According to PBEsol, marcasite-type FeSe2 has a largest Se–ligand distance in the first coordination shell of 2.563 Å.
According to PBE, zinc blende BP (under 10 GPa pressure) has an atomic volume of 11.3 Å3/atom. In experiments on BP (F-43m) at ambient pressure, the volume is 11.77 Å³/atom (diffraction).
According to PBE0@PBE, NaCl-type LiI (under 1 GPa pressure) has a calculated energy band gap of 6.03 eV. When LiI (NaCl structure, Fm-3m) at ambient pressure is measured, the band gap is 6.1 eV.
At the PBEsol level, A15 Mo3Os (remark: doubtful) shows an intrinsic resistivity at 300 K of 60.0 uOhm cm.
At the LAK level, YGaN2 (P-4m2, no. 115) shows a c13 of 118.6 GPa, a c33 of 198.2 GPa, a c44 of 35.86 GPa, a polycrystalline Poisson's ratio ν (Hill average) of 0.370, a longitudinal wave velocity of the polycrystalline aggregate of 6.000 km s⁻¹ and a transverse wave speed cT in a polycrystalline solid of 2.723 km s⁻¹.
At the PBEsol level, TiCu (P4/mmm, no. 123) (lattice parameters set to MoCu values) shows a calculated energy band gap of 0.00 eV.
At the PBEsol level, Hg2ZnS3 (P3m1, no. 156) (remark: without LO-TO splitting) shows a highest optical phonon frequency at Γ of 318 cm^-1.
At the PBEsol level, B2 CoAl shows an average DOS within approximately ±0.2 eV of the Fermi level of 0.420 states/eV per atom, an average Fermi velocity of 3.211 10⁵ m/s, a Drude ħω_p (rms average over x, y and z) of 4.033 eV and a ⟨ρλ⟩ (orientational average) of 16.98 10⁻¹⁶ Ω m².
At the PET-OMAD-S (machine-learned potential) level, antifluorite Li2O (ε_biax = -3% in the (001) plane, all other strains zero) shows a strain energy of 10.71 meV per atom and a mean in-plane stress (negative in compression) of -7.673 GPa.
At the PBEsol level, ordered Mg0.5Cd0.5Te (P3m1, no. 156) shows an atomic volume of 33.8 Å3/atom.
At the PBE level, SbBN2 (P-4m2, no. 115) (remark: doubtful: it relaxed to a cell whose proportions differ from the given one's by over 8%) shows an average DOS within approximately ±0.2 eV of the Fermi level of 0.547 states/eV per atom and an average Fermi velocity of 3.918 10⁵ m/s.
According to PBEsol, YScGaN3 (P3m1) has an atomic volume of 11.6 Å3/atom.